[r2SCAN] trigonal Hf2N3Ti (P-3m1), under biaxial strain of -4.5% in the (0001) plane: computed VBM–CBM gap = 0.00 eV
[r2SCAN0] orthorhombic Cs4InP4V (I222), shear strain of +4.5% between the [010] and [100] directions (remark: doubtful: the step to a band edge, which was taken from another method's bands, may not hold here): computed VBM–CBM gap = 2.21 eV
[GFN1-xTB (tight binding)] hexagonal NbSSe (P-6m2): volume = 16.6 Å³/atom
[PBEsol] rhombohedral GaInSc2Se6 (R3): volume = 23.7 Å³/atom
[PBEsol] tetragonal CoFe4Ni2Pt (P4/mmm): lattice parameter a = 3.597 Å, unit-cell parameter c = 7.083 Å, volumetric mass density = 10.78 g/cc, nearest-neighbor distance averaged over all atoms = 2.482 Å
[PBE] CoO2Pt delafossite, under biaxial strain of -1.5% in the (0001) plane: (0001) out-of-plane strain = 0.773 %
[PBEsol] ferroelectric orthorhombic O2Zr: lattice parameter a = 5.257 Å, cell length b = 5.051 Å, unit-cell parameter c = 5.071 Å, volumetric mass density = 6.078 g/cc, nearest-neighbor distance averaged over all atoms = 2.066 Å; vs lab value: a = 5.26, b = 5.068, c = 5.077 Å (diffraction, on the paper's own axes); O2Zr (phase not stated): density 6.1 g/cm³ (structural zirconia ceramic)
[rVV10] monoclinic PtSe4W (P2/m), at p = 1.5 GPa: near-Fermi-level density of states (DOS, window half-width ≈ 0.2 eV) = 0.556 states/eV per atom
[PBE+D3(BJ)] tetragonal I2La (I4/mmm): bulk resistivity × MFP, basal plane = 25.98 10⁻¹⁶ Ω m², out-of-plane (c-axis) ρλ product = 329.9 10⁻¹⁶ Ω m²
[PET-OMat-S (machine-learned potential)] orthorhombic Al3Co2CuW2 (Pmmm), under biaxial strain of -1.5% in the (100) plane (remark: doubtful: it relaxed to a cell whose proportions differ from the given one's by over 8%): volume = 13.4 Å³/atom
[PBE] orthorhombic Pb2SSe (Pmm2) (remark: without LO-TO splitting): maximum zone-center phonon frequency (no LO-TO splitting) = 106 cm⁻¹
[MACE-MPA-0 (machine-learned potential)] monoclinic Ag2CuNi3Sn2 (Pm) (remark: without LO-TO splitting): maximum zone-center phonon frequency (no LO-TO splitting) = 198 cm⁻¹
[PBEsol] PdSeS (P21/c), +0.75% shear strain between [010] and [100]: nearest-neighbor distance averaged over all atoms = 2.277 Å, smallest first-neighbour distance of sulfur = 2.114 Å, longest S–X distance (X = first-shell neighbor) = 2.340 Å
[PBE] monoclinic Mg6STe5 (Cm): formation energy = -0.94 eV/atom
[PBEsol] rhombohedral Ge2Si2Sn (R3m): computed VBM–CBM gap = 0.00 eV
[AM05] cubic Ta (Fm-3m) (remark: doubtful: the cell is unstable against strain in DFT): C11 = 107.8 GPa, C12 = 248.4 GPa, C44 = 58.17 GPa
[rev-vdW-DF2] Au (Fm-3m): volume = 17.5 Å³/atom; vs lab value: volume 16.88 Å³/atom (293 K, diffraction)
[LAK] rock-salt HfC (Fm-3m): volume = 12.7 Å³/atom
[PBEsol] tetragonal Ba2Cl4CuI2 (I4/mmm): volume = 32.7 Å³/atom
[PBE+D3(BJ)] hexagonal AlS (P63mc), with the lattice vectors of GaS: lowest Γ-point phonon frequency excluding acoustic modes (imaginary reported as negative) = 22.17 cm⁻¹, relative permittivity εr (electronic contribution, averaged over directions) = 6.014, n_avg (long-wavelength limit, mean over directions) = 2.452, optical anisotropy Δn (ne − no) = -0.291
[LDA] monoclinic BeHgTe4Zn2 (C2): computed VBM–CBM gap = 0.87 eV
[PET-MAD-S 1.6 (machine-learned potential)] tetragonal N2SiSr (P4/nmm): Voigt–Reuss–Hill shear modulus = 86.99 GPa, E_Hill = 218.2 GPa, C11 = 248.6 GPa, C12 = 206.4 GPa, C13 = 58.57 GPa, C33 = 229.3 GPa
[vdW-DF-cx] rock-salt HfN (Fm-3m): volume = 11.6 Å³/atom; vs lab value: volume 11.53 Å³/atom (diffraction)
[LDA] mitrofanovite Pt3Te4, under biaxial strain of +1.6% in the (0001) plane: near-Fermi-level density of states (DOS, window half-width ≈ 0.2 eV) = 0.344 states/eV per atom, strain energy per atom = 5.909 meV atom⁻¹, avg. in-plane stress (+ = tension) = 2.618 GPa